Calculated properties

In$_2$YNaCl$_6$ (space group R3) / GW (G0W0@HSE06) / calculated direct band gap 6.040 eV
ordered Mg$_{0.25}$Zn$_{0.75}$S$_{0.25}$Se$_{0.75}$ (space group Cm) / HSE / calculated direct band gap 2.701 eV
TaNaLi$_2$S$_4$ (space group P-42m), (001) in-plane biaxial strain of +3% / GW (G0W0@HSE06) / calculated direct band gap 6.135 eV
ScInPbI6 (space group P312) / r2SCANh / calculated direct band gap 2.874 eV
Na$_2$CsH$_3$ (space group Immm) / r²SCAN / calculated direct band gap 3.843 eV
Cs4AgI3 (space group Cmmm), at 8 GPa / HISS+SOC / calculated direct band gap 1.282 eV
W$_2$CdBaO$_8$ (space group I-4m2) / HSE / calculated direct band gap 4.745 eV
GaBP2 (space group R3m), +2% biaxial strain in the (0001) plane / r2SCAN50 / calculated direct band gap 4.164 eV
germanium carbide (space group R-3m), (0001) biaxial strain, ε$_∥$ = -1.5%, ε$_⊥$ = 0 / GFN1-xTB (tight binding) / calculated direct band gap 1.532 eV
Bi$_3$SbSe$_2$Te$_4$ (space group R3m) / GW (G0W0@HSE06) / calculated direct band gap 0.907 eV
ordered In$_{0.25}$Ga$_{0.5}$Al$_{0.25}$P (space group P-42m), (001) in-plane biaxial strain of +0.5% / MS2 / calculated direct band gap 1.803 eV
Cs2Na2OIBr (space group I4mm) / HSE / calculated direct band gap 2.785 eV
NaVCl6 (space group R-3) / DD-PBE0 / calculated direct band gap 2.599 eV
TiSi4C5 (space group I-4), +3.6% biaxial strain in the (001) plane / MS0 / calculated direct band gap 2.480 eV
potassium azide (space group R-3m), sheared by +4.5% between the [1-100] and [11-20] axes / HSE / calculated direct band gap 5.695 eV
GaRhFeZr (space group F-43m), (001) in-plane biaxial strain of +0.75% / HSE (remark: doubtful) / calculated direct band gap 0.789 eV
AuAg$_2$Rb$_3$Cl$_6$ (space group C2/m), same cell size and shape as K$_3$Ag$_2$AuCl$_6$ / HSE / calculated direct band gap 4.994 eV
indium(II) sulfide (space group Pnnm) / HISS (remark: doubtful: the result may owe much to the strain of another method's geometry) / calculated direct band gap 2.910 eV; vs observed: smallest direct gap 2.45 eV (single crystal, 290 K, electroreflectance)
CsScCdF6 (space group P312) / HSE / calculated direct band gap 7.303 eV / shear modulus (VRH average) 10.13 GPa / Young's modulus (Voigt–Reuss–Hill average) 26.94 GPa / elastic stiffness constant C$_{11}$ 57.97 GPa / elastic stiffness constant C$_{12}$ 35.17 GPa / elastic stiffness constant C$_{13}$ 14.81 GPa
KNa3Te2 (space group P-4m2), on the lattice of KNa3Se2 / HSE / calculated direct band gap 3.415 eV
MgCa$_2$Se$_3$ (space group Cc) / HSEsol / calculated direct band gap 3.774 eV
LiBSnO$_4$ (space group I-4) / GW (G0W0@HSE06) / calculated direct band gap 6.241 eV
ordered In$_{0.5}$Al$_{0.5}$P$_{0.5}$As$_{0.5}$ (space group Pmm2), (001) in-plane biaxial strain of +1% / HSE / calculated direct band gap 1.852 eV
ordered AlAs$_{0.2}$Sb$_{0.8}$ (space group R3m), (0001) in-plane biaxial strain of -2.4% / LMBJ / calculated direct band gap 1.095 eV